Simulation summary

| formula | space group | case | functional | remark | mean atomic volume [Å³ per atom] | measured |
|---|---|---|---|---|---|---|
| titanium orthosilicate | #216 | - | PBEsol | - | 20.6 | - |
| PbCdF4 | #123 | +1.5% uniaxial deformation along [110] | SevenNet-l3i5 (machine-learned potential) | - | 15.9 | - |
| Ge6TeSe5 | #8 | +1.2% uniaxial deformation along [001] | MACE-MPA-0 (machine-learned potential) | - | 24.5 | - |
| TiSi2O6 | C222 | +1% biaxial strain in the (001) plane | rigid-ion Morse (force field) | - | 15.6 | - |
| CaYb | #59 | -0.75% uniaxial deformation along [100] | PET-OMat-S (machine-learned potential) | doubtful: it relaxed to a cell whose proportions differ from the given one's by over 8% | 34.9 | - |
| Pb4SSeTe2 | P2/m | - | PBE | - | 31.8 | - |
| NaLuVO4 | I4mm | - | PET-OMat-S (machine-learned potential) | - | 11.9 | - |
| TiV2NbSi8 | #25 | - | PBE | - | 13.9 | - |
| rutile-type zirconium oxide | - | - | revTPSS | - | 13.0 | ZrO2 (P21/c): volume = 11.72 Å³/atom (diffraction) |
| ordered Cd0.5Zn0.5Te | #156 | at a pressure of 6 GPa | MACE-MPA-0 (machine-learned potential) | - | 29.6 | - |
| BeCd4Zn3Te8 | #6 | biaxial ε∥ = +2%, (100) plane | PET-MAD-S 1.6 (machine-learned potential) | - | 31.6 | - |
| Li2Co3TaO8 | #166 | - | PET-MAD-S 1.6 (machine-learned potential) | - | 9.6 | - |
| ordered Hf0.75Ti0.25W2 | #160 | - | PBEsol | - | 17.7 | - |
| MnFePt3Ni3 | #115 | biaxial ε∥ = +3%, (001) plane | PBE | - | 13.6 | - |
| AgCd | #227 | - | PBEsol | - | 18.2 | AgCd (Pm-3m): volume = 18.46 Å³/atom (diffraction) |
| La3CrPbO8 | #63 | - | PBE+U | - | 16.4 | - |
| SrTiO3 | Amm2 | -3% uniaxial strain along [001] | r2SCAN | - | 11.8 | unstrained SrTiO3 (Pm-3m): volume = 11.91 Å³/atom (diffraction) |
| HfW2TiO8 | Cmmm | +1% uniaxial strain along [001] | PBE | - | 11.7 | - |
| Pb2CuWO6 | I4/m | +1% uniaxial strain along [001] | PBEsol | - | 12.7 | - |
| GaSc4Al2N7 | I4mm | +1.5% biaxial strain in the (110) plane | PET-MAD-S 1.6+D3(BJ) (machine-learned potential) | - | 10.3 | - |
| Ti2CoAl3 | P4mm | - | r2SCAN | - | 14.5 | - |
| HgSnAsBi | #160 | - | LDA | - | 32.3 | - |
| ordered ZnS0.5Te0.5 | #156 | -1.5% uniaxial deformation along [1-100] | Stillinger-Weber (force field) | - | 24.1 | - |
| Ga2AlAs2Sb | #156 | +1% uniaxial deformation along [11-20] | LDA | - | 24.2 | - |